Simulation summary

When CaMnRuGe2 (space group I-4m2, no. 119) (spins parallel) is calculated with WC, the calculated band gap is 0.00 eV.
We ran vdW-DF2 on LaPdCuLi (space group R3m, no. 160) (+1.2% shear strain between [11-20] and [1-100]) and found that its calculated band gap is 0.00 eV.
When Al4NP2As (space group Pmm2) is calculated with PET-MAD-S 1.6 (machine-learned potential), the E_f is -0.74 eV per atom.
We ran PET-OMat-S (machine-learned potential) on Cd2HfTiO6 (space group R3) (-1.5% uniaxial strain along [0001]) and found that its average volume per atom is 12.8 Å³ per atom.
When unstrained UAuCu4 (AuBe5 type, F-43m) is measured, the band gap is 0 eV (a metal, no gap). When UAuCu4 (space group F-43m) (+1.6% uniaxial strain along [001]) is calculated with hybrid DFT (HSE06) (remark: not the ground state), the calculated band gap is 0.00 eV.
When C4H10N4Se2 (space group P-1, no. 2) (at 4 GPa) is calculated with rev-vdW-DF2, the directional harmonic mean hole mass ⟨1/mh*⟩⁻¹ is 1.454 m₀.
We ran rVV10 on Nb2Ta2S7Te (space group Pm, no. 6) and found that its compression modulus is 47 GPa.
We ran BEEF-vdW on CoNi3Sn2 (space group P-3m1, no. 164) (-2.4% biaxial strain in the (0001) plane) and found that its density of states within about 0.2 eV of the Fermi energy is 0.642 states/eV per atom.
When NaBa4Ta3O12 (space group Im-3m, no. 229) (+3% shear strain between [110] and [001]) is calculated with hybrid DFT (HSE06) (remark: doubtful: the result may have an error that comes from the set-up or the analysis), the directional harmonic mean hole mass ⟨1/mh*⟩⁻¹ is 0.984 m₀.
When C6H2Cl2O4 (space group P2_1/c, no. 14) (-2% biaxial strain in the (001) plane) is calculated with DD-r²SCANH, the calculated band gap is 3.30 eV.
We ran PET-OMat-S (machine-learned potential) on RbB3S5 (space group P1, no. 1) and found that its E_f is -0.65 eV per atom.
We ran r²SCAN+rVV10 on Mg3MnO4 (space group Cmmm, no. 65) (remark: doubtful) and found that its directional harmonic mean hole mass ⟨1/mh*⟩⁻¹ is 2.834 m₀.
In experiments on Ga0.4Al0.6N (alloy, wurtzite, P63mc), the band gap is 4.72 eV (film, 295 K, optical transmission). We ran DFT-PBEsol on ordered Ga0.4Al0.6N (space group I4/mmm, no. 139) and found that its calculated lowest direct band-gap energy E_dir is 2.789 eV.
We ran hybrid DFT (HSE06) on Y2C3N6 (space group R-3c) (+3.6% biaxial strain in the (0001) plane, other dimensions held) and found that its calculated band gap is 5.14 eV.
When Ag2HgSnSe4 (space group Pmn21) (+3% uniaxial strain along [010], other dimensions held) is calculated with DFT (r2SCAN), the E_strained − E_unstrained is 4.798 meV per atom and the uniaxial tensile stress (negative in compression) is 1.843 GPa.
When Sc4Ag2LiAl (space group R-3m, no. 166) is calculated with hybrid DFT (HSE06) (remark: doubtful: differences from other cells or methods may come from unequal k-meshes, smearings or other settings), the Voigt–Reuss–Hill shear modulus is 38.69 GPa, the E_Hill is 98.11 GPa, the C11 is 136.7 GPa, the C12 is 45.34 GPa, the C13 is 31.64 GPa and the C33 is 144.1 GPa.
Experiment gives unstrained SiC (alpha, wurtzite, P63mc) a hole mass of 1 m_e (300 K). When SiC (silicon carbide) (space group P3m1, no. 156) (+1% uniaxial strain along [1-100]) is calculated with PBEsol+D3(BJ), the directional harmonic mean hole mass ⟨1/mh*⟩⁻¹ is 0.575 m₀.
We ran HSE06+D3(BJ) on C4O6 (space group P2_1/c, no. 14) and found that its CBM effective mass is 0.73 m₀.
We ran DFT (r2SCAN) on Pd9AuSn2 (space group P4/mmm, no. 123) and found that its calculated band gap is 0.00 eV.
We ran DFT-PBEsol on ilmenite-type ZnSnO3 (space group R-3) (-2% uniaxial strain along [0001]) and found that its CBM effective mass is 0.19 m₀.
We ran TASK on AuAlTiSe4 (space group I-4, no. 82) and found that its absorption edge at α = 10 μm⁻¹ is 1.824 eV, its 589 nm reflectivity is 36.01 %, its RI at 589 nm is 3.436, its Im(ñ) at 589 nm is 1.342, its RI at 193 nm is 2.058 and its Im(ñ) at 193 nm is 0.913.
When Fe2GaC (space group P-6m2, no. 187) (-3% biaxial strain in the (10-10) plane, other dimensions held) is calculated with DFT-PBEsol, the net magnetic moment μ is 0.00 μ_B/atom.
We ran DFT (r2SCAN) on In2ZnSiO4 (space group C2/m, no. 12) (+1.5% biaxial strain in the (001) plane) and found that its density of states within about 0.2 eV of the Fermi energy is 0.021 states/eV per atom, its E_strained − E_unstrained is 5.493 meV per atom and its average in-plane normal stress (+ tensile, − compressive) is 5.009 GPa.
We ran LAK on CdSnO3 (space group R-3c) (remark: doubtful: it includes the strain energy of another functional's geometry) and found that its E_f is -1.75 eV per atom.
We ran DFT (r2SCAN) on V5Rh6Ni (space group Immm, no. 71) (-2% uniaxial strain along [100]) and found that its average volume per atom is 13.1 Å³ per atom.
When AgCuSeO4 (space group I-4) is calculated with DFT-PBEsol, the 589 nm reflectivity is 12.35 %, the RI at 589 nm is 1.966, the Im(ñ) at 589 nm is 0.419, the RI at 193 nm is 1.694 and the Im(ñ) at 193 nm is 0.936.
When S (sulfur) (space group C2/c, no. 15) is calculated with rev-vdW-DF2, the CBM effective mass is 1.30 m₀.
We ran SevenNet-l3i5 (machine-learned potential) on Fe6Co2Pt3Ni (space group Amm2, no. 38) (+2.25% biaxial strain in the (100) plane) and found that its E_strained − E_unstrained is 7.640 meV per atom and its average in-plane normal stress (+ tensile, − compressive) is 3.808 GPa.
We ran MACE-MPA-0 (machine-learned potential) on ScInO3 (space group P2/m, no. 10) and found that its min. optical phonon freq. at Γ (imag. as negative) is -133.9 1/cm.
When 1T-niobium disulfide (at 1 GPa) is calculated with rev-vdW-DF2, the density of states within about 0.2 eV of the Fermi energy is 0.580 states/eV per atom and the mean carrier speed at the Fermi energy is 4.576 10⁵ m/s.
When Pb5Se4Te (space group P-6m2) is calculated with GW (G0W0 from r²SCAN), the calculated band gap is 1.21 eV.
When C14H14Cl2HgN2O (space group P-1, no. 2) is calculated with DFT (LDA) (remark: doubtful), the CBM effective mass is 2.88 m₀.